corundum-type Lu2S3: calculated and measured properties

Lattice constant c
- experiment: 18.16 Å (ε, Al2O3 structure)
- experiment: 18.21 Å (Al2O3 type)
- calculated, r²SCAN: 18.21 Å
- calculated, PBEsol: 18.02 Å

Band gap
- experiment: 3.18 eV (corundum)
- experiment: 3.44 eV (295 K, optical absorption edge)
- experiment: 3.2 eV
- calculated, G0W0 with spin-orbit coupling: 4.03 eV
- calculated, rSCAN: 2.80 eV
- calculated, DD-r2SCANH with spin-orbit coupling: 3.92 eV
- calculated, PBEsol: 2.28 eV
- calculated, GW (G₀W₀@r2SCAN): 4.07 eV
- calculated, AM05: 2.29 eV
- calculated, PBE: 2.41 eV
- calculated, LDA: 2.25 eV
- calculated, r²SCAN: 2.86 eV
- calculated, r2SCAN+rVV10: 2.80 eV
- calculated, PBEsol+D3: 2.15 eV
- calculated, HSE06: 3.49 eV
- calculated, PBE0: 4.22 eV
- calculated, r2SCANh: 3.50 eV

Lattice constant a
- experiment: 6.722 Å (ε, Al2O3 structure)
- experiment: 6.73 Å (Al2O3 type)
- calculated, r²SCAN: 6.726 Å
- calculated, PBEsol: 6.668 Å

Debye temperature
- experiment: 266 K (ε, Al2O3 structure)
- experiment: 265 K (calorimetric, adiabatic calorimetry)
- calculated, r²SCAN: 273 K
- calculated, r2SCAN, from the elastic constants: 273 K

Density
- experiment: 6.26 g/cm³ (corundum)
- experiment: 6.25 g/cm³ (corundum, X-ray density, X-ray diffraction)
- calculated, PBE: 6.17 g/cm³
- calculated, PBEsol: 6.408 g/cm³
- calculated, r2SCAN+rVV10: 6.33 g/cm³
- calculated, r²SCAN: 6.26 g/cm³
- calculated, HSE06: 6.19 g/cm³
- calculated, r2SCANh: 6.24 g/cm³
- calculated, PBE0: 6.19 g/cm³